Calculated properties

γ-TiAl (space group P4/mmm), at 9 GPa
functional: GGA-PBE
remark: without LO-TO splitting
highest Γ-point phonon frequency: 344 cm⁻¹

CuAlTe2 (space group P3m1), -1% biaxial strain in the (0001) plane
functional: PET-OMAD-S (machine-learned potential)
remark: without LO-TO splitting
highest Γ-point phonon frequency: 366 cm⁻¹

VSSe, free-standing 2D crystal
functional: PET-OMat-S (machine-learned potential)
remark: without LO-TO splitting
highest Γ-point phonon frequency: 381 cm⁻¹

α-Ti (space group P63/mmc), +2.4% biaxial strain in the (0001) plane
functional: MEAM (force field)
remark: without LO-TO splitting
highest Γ-point phonon frequency: 254 cm⁻¹

BaPbO2 (space group R-3m)
functional: PBE+D3(BJ)
remark: without LO-TO splitting
highest Γ-point phonon frequency: 492 cm⁻¹

ReWS6 (space group P4/mmm, no. 123)
functional: PET-MAD-S 1.6 (machine-learned potential)
remark: without LO-TO splitting
highest Γ-point phonon frequency: 485 cm⁻¹

PdRuCo2Si8 (space group Pmm2, no. 25)
functional: MACE-MPA-0 (machine-learned potential)
remark: without LO-TO splitting
highest Γ-point phonon frequency: 364 cm⁻¹

Sn7C (space group P-43m, no. 215), (001) plane strained biaxially by -1.5%
functional: GFN1-xTB (tight binding)
remark: without LO-TO splitting
highest Γ-point phonon frequency: 498 cm⁻¹

Mo2W2Ta (space group Cm, no. 8)
functional: PET-MAD-S 1.6 (machine-learned potential)
remark: without LO-TO splitting
highest Γ-point phonon frequency: 228 cm⁻¹

rock-salt indium monotelluride, under 0.5 GPa pressure
functional: GGA-PBEsol
remark: without LO-TO splitting
highest Γ-point phonon frequency: 93 cm⁻¹

AsSi2TaO8 (space group I-4m2, no. 119)
functional: MACE-MPA-0 (machine-learned potential)
remark: without LO-TO splitting
highest Γ-point phonon frequency: 942 cm⁻¹

P-gold(I) bromide, under uniaxial strain of -4.5% in the [100] direction
functional: MACE-MPA-0+D3(BJ) (machine-learned potential)
remark: without LO-TO splitting
highest Γ-point phonon frequency: 244 cm⁻¹

2H-WSe2 (space group P63/mmc)
functional: CHGNet 0.3.0+D3(BJ) (machine-learned potential)
remark: without LO-TO splitting
highest Γ-point phonon frequency: 296 cm⁻¹
experiment: highest zone-centre phonon 310 cm⁻¹ (resonant Raman scattering)

AlInSc2O6 (space group R3, no. 146), under 4 GPa pressure
functional: r²SCAN
remark: without LO-TO splitting
highest Γ-point phonon frequency: 679 cm⁻¹

MoWS2Te2 (space group P-6m2, no. 187), (0001) plane strained biaxially by -0.8%
functional: r²SCAN+rVV10
remark: without LO-TO splitting
highest Γ-point phonon frequency: 442 cm⁻¹

Ga2TeSe, sheet, +4.5% uniaxial strain along a shortest lattice vector
functional: DFT-LDA
remark: without LO-TO splitting
highest Γ-point phonon frequency: 296 cm⁻¹